AlAs3Ga2In2P2 in No. 8
functional: DFT (PBEsol)
atomic volume: 23.7 Å³ per atom

vacancy-ordered double perovskite Cl6Cs2Sn
functional: DFT (PBE)
atomic volume: 34.6 Å³ per atom
observed: volume 30.77 Å³/atom (diffraction)

CNTiZr in No. 123
functional: r2SCAN meta-GGA
atomic volume: 11.4 Å³ per atom

Co2NiSi6 in No. 139
functional: DFT (PBE)
atomic volume: 12.9 Å³ per atom

Ag2BrI in No. 123
functional: DFT (PBEsol)
atomic volume: 24.9 Å³ per atom

O3ScY in No. 148
functional: DFT (PBEsol)
atomic volume: 12.9 Å³ per atom

MoO3 in No. 129
functional: DFT (PBE)
remark: doubtful
atomic volume: 14.9 Å³ per atom
observed: MoO3 (Pnma): volume 12.69 Å³/atom (diffraction)

AgAlCo4Ta2 in No. 65
functional: DFT (PBE)
atomic volume: 13.4 Å³ per atom